First-principles data

At the HSE06 level, yttrium gallium garnet (Y3Ga5O12) shows a calculated energy band gap of 5.36 eV. Measurements on it find an optical gap of 5.5 eV (295 K, absorption onset).
At the B3LYP level, orthorhombic barium orthosilicate shows a calculated energy band gap of 6.64 eV.
According to HSE06, chalcopyrite copper indium diselenide [I-42d] (at the r2SCAN geometry) has a calculated energy band gap of 0.75 eV. When CuInSe2 (I-42d) is measured, the band gap is 1.04 eV (chalcopyrite, single crystal, 300 K, spectroscopic ellipsometry).
At the an optimally tuned hybrid with spin-orbit coupling level, hexagonal gallium(II) sulfide (structure from r2SCAN with the rVV10 vdW correction) shows a calculated energy band gap of 2.76 eV. Experimentally, it has a band gap of 2.5 eV.